Computed values

stannite CZGeSe (I-42m), [100] axis strained uniaxially by -1.2% | PBEsol0 | theoretical VBM–CBM gap 1.55 eV; vs measured: unstrained Cu2ZnGeSe4 (tetragonal): band gap = 1.63 eV
Mg2STe (P3m1) | PBE0 | theoretical VBM–CBM gap 3.04 eV
HfPbSi2CGe3 (Cm) | HSE06 | theoretical VBM–CBM gap 0.00 eV
Mg4ScAg (P4/mmm) | TM | theoretical VBM–CBM gap 0.00 eV
YCd2PO6 (R-3) | TASK | theoretical VBM–CBM gap 3.53 eV
Cd2BeZnS3Se (Pm) | DD-PBE0 | theoretical VBM–CBM gap 2.52 eV
Hf2Zr3In (P4/mmm) | LDA | theoretical VBM–CBM gap 0.00 eV
Sr2SnO4 (Cmce), -3% biaxial strain in the (100) plane | WC | theoretical VBM–CBM gap 3.28 eV; vs measured: unstrained Sr2SnO4 (Cmce): optical gap = 4.6 eV (roughly, at an unstated temperature, by optical absorption)
SnSiS2Te2 (P21) | HSE06+D3(BJ) | theoretical VBM–CBM gap 1.90 eV
ordered MgS0.8Se0.2 (R3m) | PBEsol+D3 | theoretical VBM–CBM gap 2.74 eV
CaAl2SiGeO8 (P3) | r2SCAN | theoretical VBM–CBM gap 4.99 eV
B4N2PAs (P3m1), [11-20]–[0001] shear strain: +2.25% | revTPSS | theoretical VBM–CBM gap 0.00 eV
CaPtAl2 (R3m), at the lattice parameters of BaPtAl2 | HSE06 | theoretical VBM–CBM gap 0.00 eV
TlBiF4 (R-3m) | r2SCAN | theoretical VBM–CBM gap 4.36 eV
ordered GaP0.5As0.5 (Pmn21) | HSE06 | theoretical VBM–CBM gap 2.03 eV; vs measured: GaP0.5As0.5 (alloy, F-43m): band gap = 2.0 eV (300 K)
VIr (Cmcm) | OFR2 | theoretical VBM–CBM gap 0.00 eV